Computed values

Cs₂HgSn₃S₈ (P2₁2₁2₁, no. 19), geometry optimized at the r²SCAN+rVV10 level by r2SCANh → theoretical band-gap energy 2.6 eV [measured: band gap = 2.72 eV (orthorhombic)]
Ba₆Al₄(B₆O₁₃)(B₆O₁₄)(BO₃)₂ (P-1, no. 2) by r2SCAN+D4 → heat of formation -3.0 eV atom⁻¹
α-FeP4 (P21/c) by HSE06 → heat of formation -0.3 eV atom⁻¹
K2Hg3Sn2S8 (Aea2) by PBE → V/N 30 Å^3/atom [measured: volume = 27.20 Å³/atom (293 K, diffraction)]
Na₂Be₄(B₂O₅)(BO₃)₂ (P1, no. 1) by revPBE → a 8.963 Å, lattice parameter b 13.082 Å, cell length c 15.499 Å, angle between the b and c axes 89.98 °, crystallographic angle β 89.97 °, angle between the a and b axes 69.90 °
Ti₂CS (P6₃/mmc, no. 194) by optB88-vdW → K_0 182 GPa [measured: bulk modulus = 191 GPa (powder, synchrotron X-ray diffraction in a diamond anvil cell to 47 GPa)]
cubic ZnTe by r²SCAN → K_0 50 GPa [measured: bulk modulus = 51 GPa]
B1 AgBr by rVV10 → heat of formation -0.3 eV atom⁻¹ [measured: formation enthalpy = -0.516 eV/atom (298 K)]